DFT results

With MACE-MPA-0 (machine-learned potential), we obtain for In2SSe2 (P-6m2) an energy of formation of -0.3 eV per atom.

When BiOCl (P4/nmm) is measured, the formation enthalpy is -369 kJ/mol (tetragonal). Calculations on bismoclite (BiOCl) (P4/nmm) with SevenNet-0 (machine-learned potential) yield an energy of formation of -1.3 eV per atom.

With PBE+D3(BJ), we obtain for InAlPAs (Pmm2) (remark: doubtful: it includes the strain energy of another functional's geometry) an energy of formation of -0.3 eV per atom.

With GGA-PBEsol, we obtain for Sn<sub>5</sub>Ge<sub>7</sub> (Cm) an energy of formation of 0.1 eV per atom.

With revPBE, we obtain for NiFe7B4 (Cmm2) (remark: doubtful: it includes the strain energy of another functional's geometry) an energy of formation of -0.2 eV per atom.

Calculations on InAlPSb (P-4m2) with GGA-PBEsol yield an energy of formation of -0.2 eV per atom.

Calculations on Cu2PtNi (P3m1) with GGA-PBE yield an energy of formation of 0.0 eV per atom.

In experiments on HfTiO4 (orthorhombic alpha-PbO2 type, disordered, Pbcn), the formation enthalpy is -2034 kJ/mol (powder, 298 K, oxide-melt solution calorimetry with tabulated oxide enthalpies). With GGA-PBEsol, we obtain for hafnium titanate (HfTiO<sub>4</sub>) (Pc) an energy of formation of -3.4 eV per atom.

Calculations on TaWTe<sub>4</sub> (P-6m2) with optB88-vdW (remark: doubtful: it includes the strain energy of another functional's geometry) yield an energy of formation of -0.1 eV per atom.

With optB86b-vdW, we obtain for Hf<sub>3</sub>VC<sub>2</sub>N<sub>2</sub> (R3m) (remark: doubtful: it includes the strain energy of another functional's geometry) an energy of formation of -1.3 eV per atom.

With r2SCAN+D3(BJ), we obtain for 2Ha-tantalum(IV) selenide an energy of formation of -0.9 eV per atom.

Calculations on a freestanding sheet of WVSSe<sub>3</sub> with RPBE+SOC (remark: doubtful: it includes the strain energy of another functional's geometry) yield an energy of formation of -0.6 eV per atom.

With GGA-PBE, we obtain for Y<sub>5</sub>Si<sub>3</sub>C (P6<sub>3</sub>/mcm) an energy of formation of -0.7 eV per atom.

Calculations on ScInAl2O6 (P-3m1) with GGA-PBE yield an energy of formation of -2.8 eV per atom.

With PBEsol+D3, we obtain for Cd3SeTe2 (P3m1) (remark: doubtful: it includes the strain energy of another functional's geometry) an energy of formation of -0.4 eV per atom.

With PET-OMAD-S (machine-learned potential), we obtain for TaTi<sub>3</sub>Si<sub>3</sub>Ge (Pm) an energy of formation of -0.7 eV per atom.